tetragonal V2SiO7 (space group P4_2/m) / r2SCAN+U / ρ 1.45 g/cc / E_hull (compound itself excluded from the hull) 70 meV per atom
tetragonal LiBeN (space group P4/nmm) / r²SCAN / ρ 2.32 g/cc / atomisation energy per atom 4.36 eV atom⁻¹
rhombohedral RbLa3O5 (space group R3m) / r²SCAN / net magnetization 0.00 μB/atom
Ir3Se2I5 (space group P-1) / r2SCAN+D4 / ρ 7.88 g/cc
orthorhombic RaOs2O6 (space group Cmcm) / r²SCAN / net magnetization 0.00 μB/atom
orthorhombic MnSbF8 (space group Cmcm) / r2SCAN+U+rVV10 / net magnetization 0.00 μB/atom
orthorhombic Na2MnN2 (space group Ibam), double counting: following, kelvin: 600 / PBEsol+DMFT at 600 K, paramagnetic / paramagnetic DMFT band gap 0.0 eV / DMFT mass enhancement 1.4 / Sommerfeld parameter γ per f.u. in dynamical mean-field theory (DMFT) 6.3 mJ/(mol K²) / maximum single-axis long-lived local moment of the paramagnetic phase from DMFT 0.4 Bohr magnetons / largest instantaneous local magnetic moment along one axis from DMFT 1.92 Bohr magnetons
monoclinic Bi2AuS3Cl (space group Cm) / vdW-DF3-opt2 / net magnetization 0.00 μB/atom
trigonal Bi2Sn2Se2S3 (space group P-3m1) / the Wannier-Mott model (on r2SCAN's masses and permittivity) (remark: by the Wannier-Mott model) / theoretical E_b of the optical-gap exciton 0.00 eV
CrB-type SrGe (space group Cmcm) / derived from the RPA on formation and cohesion (on PBEsol's orbitals) / compound formation energy per strontium atom in the random phase approximation -1.31 eV
monoclinic Ra2LaBiO6 (space group C2/m) / r²SCAN / formation enthalpy -2.55 eV atom⁻¹
triclinic W2NCl8 (space group P-1) / r2SCAN+U+rVV10 (remark: the magnetic order is undecided) / maximum local magnetic moment 0.26 Bohr magnetons / saturation magnetization 0.04 T / ferromagnetic stabilization energy relative to the lowest competing magnetic order 0.0 meV per magnetic atom
monoclinic AlSbBr6 (space group Cm) / r2SCAN+rVV10 / formation enthalpy -0.94 eV atom⁻¹
monoclinic LiZnFeV2O8 (space group Cm) / r2SCAN+U / maximum local magnetic moment 3.99 Bohr magnetons / saturation magnetization 0.00 T / ferromagnetic stabilization energy relative to the lowest competing magnetic order -3 meV per magnetic atom
tetragonal Sr2Ca2Fe4O9 (space group I4/mmm) / r²SCAN / maximum local magnetic moment 3.50 Bohr magnetons / saturation magnetization 0.00 T / ferromagnetic stabilization energy relative to the lowest competing magnetic order -133.5 meV per magnetic atom
tetragonal Mn4Rh4C (space group P4/mmm) / GGA-PBE / formation enthalpy -0.09 eV atom⁻¹
CuZn2Ti2F14 (space group P21) / r2SCAN+U / ρ 3.88 g/cc
triclinic Na3Ni11Co3O28 (space group P1) / r2SCAN+rVV10 / V/N 11.5 Å³/atom
cubic potassium fluoride (space group Fm-3m), gap: G0W0 / the Bethe-Salpeter equation (on r2SCAN's bands) / BSE binding energy of the lowest singlet exciton 1.741 eV / E(first bright exciton) − E(S_1) 0.000 meV / total oscillator strength f_tot of the first bright exciton 8.35 per nm³ / oscillator strength of the first bright exciton along its strongest polarization direction 8.3 per nm³ / energy of the lowest singlet exciton relative to the lowest triplet 217.0 meV; vs experiment: exciton binding energy = 0.9 eV (tightly bound (Frenkel) exciton)
tetragonal Rb2CuAuSe4 (space group P4_2/mnm) / r²SCAN / formation enthalpy -0.69 eV atom⁻¹
tetragonal CsK2FeH6 (space group I4/mmm) / r²SCAN / net magnetization 0.00 μB/atom
hexagonal Nb2AuC (space group P6_3/mmc) / r2SCAN+rVV10 / formation enthalpy -0.48 eV atom⁻¹
tetragonal LiNi2FeO4 (space group P4/mmm) / r²SCAN / V/N 8.7 Å³/atom
Co2As (space group P4/nmm) / r²SCAN / V/N 12.3 Å³/atom; vs experiment: Co2As (P-62m): volume = 12.40 Å³/atom (diffraction)
tetragonal Li10Ag2O7 (space group I-4m2) / r²SCAN / V/N 9.4 Å³/atom
rhombohedral AlRhO2 (space group R-3m) / r²SCAN / maximum local magnetic moment 0.29 Bohr magnetons / saturation magnetization 0.11 T / Fermi-level spin polarization magnitude 62 % / ferromagnetic stabilization energy relative to the lowest competing magnetic order 0.0 meV per magnetic atom
monoclinic SrCrAs2 (space group P2_1/m) / GGA-PBE / V/N 22.4 Å³/atom
tetragonal BaSmMn2O5 (space group P4/mmm) / r²SCAN (remark: 4f moments left out) / net magnetization 0.00 μB/atom
Mn2FeRuO6 (space group R3) / r2SCAN+U / net magnetization 0.20 μB/atom
rhombohedral Sc2CSe (space group R-3m) / r2SCAN+rVV10 / ρ 4.64 g/cc / atomisation energy per atom 6.12 eV atom⁻¹ / DOS at the Fermi level 0.05 per eV per atom
orthorhombic Sc2ZnGa (space group Amm2) / r²SCAN / maximum local magnetic moment 0.24 Bohr magnetons / saturation magnetization 0.13 T / Fermi-level spin polarization magnitude 14 % / ferromagnetic stabilization energy relative to the lowest competing magnetic order 12 meV per magnetic atom
monoclinic Sc2Te4O11 (space group C2/c) / r²SCAN / formation enthalpy -1.89 eV atom⁻¹